DFT results

ScGaAl$_2$N$_4$ in #99, -3% uniaxial strain along [100], other dimensions held | DFT (r2SCAN) | theoretical band-gap energy: 1.01 eV
LiGaSe$_2$ in #122 | DFT (r2SCAN) | directionally averaged hole effective mass (harmonic mean): 0.458 mₑ
Zr$_2$SSe$_3$ in #156, on the lattice of Sn2SSe3 | MACE-MPA-0+D3(BJ) (machine-learned potential) | elastic stiffness constant C$_{44}$: 8.07 GPa
YIn$_2$AlO$_6$ in #146 | SevenNet-l3i5 (machine-learned potential) | formation energy: -2.35 eV atom⁻¹
Mo2Ni in Fm-3m | PET-OMat-S (machine-learned potential) | formation energy: 0.67 eV atom⁻¹
SiO$_2$ in #5, -3% uniaxial strain along [010] | non-SCC DFTB (tight binding) | energy difference ΔE with respect to the unstrained lattice: 3.441 meV atom⁻¹ | σ (uniaxial, tension positive): -2.203 GPa
Rb$_2$InScSe$_4$ in #121 | DFT (PBEsol) | directionally averaged hole effective mass (harmonic mean): 1.566 mₑ | modulus of rigidity (Hill average): 12.41 GPa | polycrystalline Young's modulus (Hill): 31.48 GPa | elastic stiffness constant C$_{11}$: 40.66 GPa | elastic stiffness constant C$_{12}$: 8.69 GPa
Mn3AgZn2 in Cmmm | DFT (PBEsol) | mass per unit volume: 8.115 g/cm^3 | mean NN distance: 2.645 angstrom | unit cell dimension a: 3.842 angstrom | c-axis lattice parameter: 3.720 angstrom | average distance from the Ag site to its 12 nearest neighbors: 2.706 angstrom
ZrNb$_3$Mo$_2$C$_3$ in #156 | DFT (PBE) | cell volume per atom: 14.0 A^3/atom
In5GaAl2N8 in Cm | DFT (r2SCAN) | min. In–1NN distance: 2.097 angstrom | d$_{max}$ from In to its first coordination shell: 2.224 angstrom
LuNiFeO$_4$ in #160, +3.6% biaxial strain in the (0001) plane | DFT (PBE) (remark: doubtful) | net magnetization: 0.75 μ_B/atom
NbMo in #166 | DFT (LDA) | mass per unit volume: 9.818 g/cm^3 | mean NN distance: 2.735 angstrom | unit cell dimension a: 8.995 angstrom | c-axis lattice parameter: 5.470 angstrom
SnGe$_3$Si$_8$ in #156, -1.2% biaxial strain in the (0001) plane | GFN1-xTB (tight binding) | cell volume per atom: 22.8 A^3/atom
wurtzite GaSb, +1% biaxial strain in the (0001) plane | revPBE+D3(BJ) (remark: doubtful: the gap is so narrow that the bands may be crossed or inverted) | theoretical smallest direct gap: 0.083 eV [measured: GaSb (P63mc): band gap 0.84 eV (nanostructure, monochromated valence EELS onset)]
CsCl-type CoSi in Pm-3m | WC | DOS within ~0.2 eV of E$_F$: 0.857 states/eV per atom | Fermi velocity averaged over the Fermi surface: 2.511 10⁵ m/s | DOS spin polarization near E$_F$: -56.56 % | highest spin moment of any atom: 0.576 Bohr magnetons
InGaN$_2$ in #8 | DFT (r2SCAN) | cell volume per atom: 13.4 A^3/atom
Ge$_5$HfN$_8$ in #6 | DFT (PBEsol) (remark: doubtful: it includes the strain energy of another functional's geometry) | formation energy: -0.38 eV atom⁻¹
Mg$_3$Cd$_2$Zn$_3$Se$_8$ in #35 | PBE0@PBE | theoretical band-gap energy: 3.11 eV
tetragonal SnRuSr2O6 in I4/m, -1.6% biaxial strain in the (001) plane | MACE-MPA-0 (machine-learned potential) | cell volume per atom: 13.0 A^3/atom
SnSi$_3$ in #115 | hybrid DFT (HSE06) | theoretical band-gap energy: 0.79 eV
cubic perovskite BaTiO$_3$ | DFT (PBE) (remark: doubtful: the differences between the cells may be largely numerical noise or rounding) | directionally averaged hole effective mass (harmonic mean): 1.134 mₑ
LaIn$_6$ in #125 | PET-OMat-S (machine-learned potential) | cell volume per atom: 28.1 A^3/atom
Al$_2$SeS in #187, -1.6% biaxial strain in the (0001) plane | PET-OMat-S+D3(BJ) (machine-learned potential) | cell volume per atom: 22.3 A^3/atom
MgCdTe2 in P-4m2, +2.4% uniaxial strain along [001] | SevenNet-l3i5 (machine-learned potential) | lowest zone-center optical phonon frequency (negative if imaginary): 37.31 cm-1
NiAuSn8 in C222 | DFT (PBE) | DOS within ~0.2 eV of E$_F$: 0.430 states/eV per atom
Mg4ZrTiO8 in C2/m | DFT (PBEsol) (remark: doubtful) | directionally averaged hole effective mass (harmonic mean): 1.849 mₑ
GaAlO$_3$ in #155 | SevenNet-l3i5+D3(BJ) (machine-learned potential) | formation energy: -2.50 eV atom⁻¹
NaNbCl6, sheet | PET-OMat-S (machine-learned potential) (remark: without LO-TO splitting) | highest-frequency Γ mode without LO–TO splitting: 386 cm-1
Ga5AlP6 in P3m1, -1% uniaxial strain along [1-100] | HSE06@PBE | theoretical smallest direct gap: 2.166 eV
ZrTi$_3$O$_8$ in #21, +1.6% biaxial strain in the (010) plane | DFT (r2SCAN) | theoretical band-gap energy: 2.51 eV
WMoSe$_4$, nanosheet, +1% biaxial strain in its plane | HSE03 | theoretical smallest direct gap: 1.692 eV
CSi$_3$ in #160 | DFT (PBE) | DOS within ~0.2 eV of E$_F$: 0.190 states/eV per atom | Fermi velocity averaged over the Fermi surface: 6.524 10⁵ m/s